First-principles data

1. cinnabar-type mercury selenide in P3221, silicon substituting for mercury (Si_Hg), substituted fraction x = 1/12: HSE06 calculated max. energy gap near E_F 0.462 eV, calculated occupied-unoccupied gap 0.462 eV; vs experiment: undoped HgSe (F-43m): band gap = 0.0 eV (zero-gap material)
2. GeIKO6 in P312: GGA-PBEsol calculated max. energy gap near E_F 2.690 eV, calculated occupied-unoccupied gap 2.690 eV
3. zinc telluride in R-3m, neutral vacancy on the zinc sublattice (V_Zn), supercell size: 28 atoms: DD-r2SCANH calculated max. energy gap near E_F 1.536 eV, highest spin moment of any atom 0.185 μ_B; vs experiment: undoped ZnTe (sphalerite, F-43m): band gap = 2.2 eV
4. cadmium indium aluminum oxide Cd3InAlO6 in R3m, neutral vacancy on the oxygen sublattice (V_O) (site 6 of 6), supercell size: 33 atoms: r2SCAN+D3(BJ) calculated max. energy gap near E_F 0.762 eV, calculated occupied-unoccupied gap 0.762 eV
5. Pb7S4Se3 in C2/m, neutral S vacancy (site 2 of 2), 42-atom cell: HSEsol calculated max. energy gap near E_F 0.459 eV, calculated occupied-unoccupied gap 0.459 eV
6. barium tungsten oxide Ba3W2O9 in R-3c, cerium substituting for tungsten (Ce_W), substituted fraction x = 1/4: r2SCANh calculated max. energy gap near E_F 2.510 eV, calculated occupied-unoccupied gap 1.139 eV, net magnetic moment of the simulation cell (spin only) 2 μ_B, highest spin moment of any atom 0.431 μ_B
7. strontium cadmium arsenide Sr2CdAs2 in Cmc21, neutral vacancy on the arsenic sublattice (V_As) (8-fold site), supercell size: 30 atoms: r²SCAN calculated max. energy gap near E_F 0.497 eV, calculated occupied-unoccupied gap 0.303 eV
8. Ge2HfO8Sn in C2/m, sulfur substituting for oxygen (S_O) (next to 1 Ge, 1 Hf and 1 Sn), substituted fraction x = 1/24: r²SCAN (remark: doubtful: the cell isn't fully relaxed) calculated max. energy gap near E_F 1.997 eV, calculated occupied-unoccupied gap 1.997 eV
9. K2MgC2O6 in R-3m, neutral Mg vacancy, 44-atom cell: HSE06 calculated max. energy gap near E_F 5.988 eV, calculated occupied-unoccupied gap 0.183 eV, net magnetic moment of the simulation cell (spin only) 2 μ_B, highest spin moment of any atom 0.094 μ_B
10. α-NiMoO4 in C2/m, Au substituting for Mo (site 2 of 2), 1 in 4: DSH calculated max. energy gap near E_F 1.049 eV, calculated occupied-unoccupied gap 1.049 eV, net magnetic moment of the simulation cell (spin only) 7 μ_B, highest spin moment of any atom 1.826 μ_B; vs experiment: undoped NiMoO4 (C2/m): optical gap = 2.81 eV (powder, UV-Vis diffuse reflectance)
11. indium gallium nitride In6GaN7 in I-4m2, aluminum substituting for indium (Al_In) (site 3 of 3), Al doping level: 8.33%: PBE0+SOC calculated max. energy gap near E_F 1.617 eV, calculated occupied-unoccupied gap 1.617 eV
12. 21R-silicon carbide in R3m: PBEsol+D3 calculated max. energy gap near E_F 1.727 eV, calculated occupied-unoccupied gap 1.727 eV; vs experiment: band gap = 2.86 eV (21R, exciton energy gap, at 4.2 or 6 K)
13. MoO2 in Fm-3m, P substituting for O, 1 in 32: r2SCAN-L calculated max. energy gap near E_F 0.767 eV, calculated occupied-unoccupied gap 0.000 eV
14. calcium selenate in I41/a: GGA-PBEsol calculated max. energy gap near E_F 3.482 eV, calculated occupied-unoccupied gap 3.482 eV
15. FO4RbS in P-1: r2SCAN+D3(BJ)-ATM calculated max. energy gap near E_F 3.520 eV, calculated occupied-unoccupied gap 3.520 eV
16. gallium aluminum arsenide GaAlAs2 in P3m1, silicon substituting for aluminum (Si_Al) (site 3 of 3), substituted fraction x = 1/9: r²SCAN (remark: doubtful) calculated max. energy gap near E_F 1.134 eV
17. magnesium cadmium zinc sulfide MgCd4Zn3S8 in Pm: DD-r2SCANH calculated max. energy gap near E_F 3.063 eV, calculated occupied-unoccupied gap 3.063 eV
18. cadmium zinc telluride CdZn5Te6 in P3m1, neutral vacancy on the tellurium sublattice (V_Te) (site 5 of 6), supercell size: 36 atoms: DD-RSH-CAM calculated max. energy gap near E_F 2.159 eV, calculated occupied-unoccupied gap 2.159 eV
19. Mg2Pb4S5Se in Pmm2: HSE06 calculated max. energy gap near E_F 1.085 eV, calculated occupied-unoccupied gap 1.085 eV
20. CaY2Se4 in P2/m, I substituting for Se (5-fold site), 1 in 16: HSE06 calculated max. energy gap near E_F 1.983 eV, calculated occupied-unoccupied gap 0.000 eV
21. Ag3PS4 in Pmn21: HISS calculated max. energy gap near E_F 2.818 eV, calculated occupied-unoccupied gap 2.818 eV; vs experiment: band gap = 2.43 eV (powder, diffuse reflectance)
22. Ge2SSe7Sn2 in P1, indium substituting for germanium (In_Ge) (next to 6 Se), substituted fraction x = 1/4: r2SCAN+D3(BJ) calculated max. energy gap near E_F 0.304 eV, calculated occupied-unoccupied gap 0.000 eV
23. wurtzite MgSe in P63mc, S substituting for Se, 6.25% S: HSE06 calculated max. energy gap near E_F 3.651 eV, calculated occupied-unoccupied gap 3.651 eV; vs experiment: undoped MgSe (zinc blende, F-43m): band gap = 4.05 eV (300 K)
24. barium bismuth oxide Ba4Bi2O in P21/m, neutral vacancy on the bismuth sublattice (V_Bi) (8-fold site), supercell size: 28 atoms: PBEsol0 (remark: doubtful: the k-mesh, or the interpolation on it, may be too coarse) calculated max. energy gap near E_F 0.878 eV, calculated occupied-unoccupied gap 0.878 eV
25. AgAlO2 in Pna21, Cu substituting for Al, 1 in 8: HSE06 calculated max. energy gap near E_F 1.468 eV, calculated occupied-unoccupied gap 1.468 eV, net magnetic moment of the simulation cell (spin only) 2 μ_B, highest spin moment of any atom 1.036 μ_B; vs experiment: AgAlO2 (Pna21): optical gap = 2.8 eV (give or take 0.1, at an unstated temperature, by diffuse reflectance, on a powder)
26. MnNiSe2O8 in P-3m1, neutral Mn-on-Se antisite, 36-atom cell: r2SCAN0 (remark: not the ground state; doubtful: the run may have ended in a false, metastable or unconverged electronic or spin state) calculated max. energy gap near E_F 2.515 eV, calculated occupied-unoccupied gap 2.515 eV, net magnetic moment of the simulation cell (spin only) 20 μ_B
27. zinc-blende magnesium telluride, bismuth substituting for magnesium (Bi_Mg), substituted fraction x = 1/16: GGA-PBEsol calculated max. energy gap near E_F 1.843 eV, calculated occupied-unoccupied gap 0.000 eV; vs experiment: undoped MgTe (F-43m): band gap = 3.6 eV
28. CsRbNa2S2 in P4mm, Pb substituting for Na, 1 in 8: HSE06 calculated max. energy gap near E_F 1.470 eV, calculated occupied-unoccupied gap 0.661 eV, net magnetic moment of the simulation cell (spin only) 1 μ_B, highest spin moment of any atom 0.254 μ_B
29. BaSr3S4 in Cmmm, P substituting for S (next to 1 Ba and 5 Sr), 1 in 16: vdW-DF2 calculated max. energy gap near E_F 1.488 eV, calculated occupied-unoccupied gap 0.251 eV
30. B1 lead(II) sulfide, gold substituting for lead (Au_Pb), substituted fraction x = 1/16: rev-vdW-DF2 calculated max. energy gap near E_F 0.451 eV, calculated occupied-unoccupied gap 0.000 eV; vs experiment: undoped PbS (Fm-3m): band gap = 0.42 eV (300 K)
31. RaSrNiWO6 in F-43m, N substituting for O, 1 in 24: DD-RSH-CAM (remark: not the ground state; doubtful: the moment doesn't fit the electron count, so bands are partly filled on this k-mesh) calculated max. energy gap near E_F 3.054 eV, calculated occupied-unoccupied gap 0.000 eV, net magnetic moment of the simulation cell (spin only) 8 μ_B, highest spin moment of any atom 1.867 μ_B
32. cadmium chromium fluoride CdCrF6 in R-3, bismuth substituting for cadmium (Bi_Cd), substituted fraction x = 1/4: r2SCAN+rVV10 (remark: doubtful) calculated max. energy gap near E_F 1.477 eV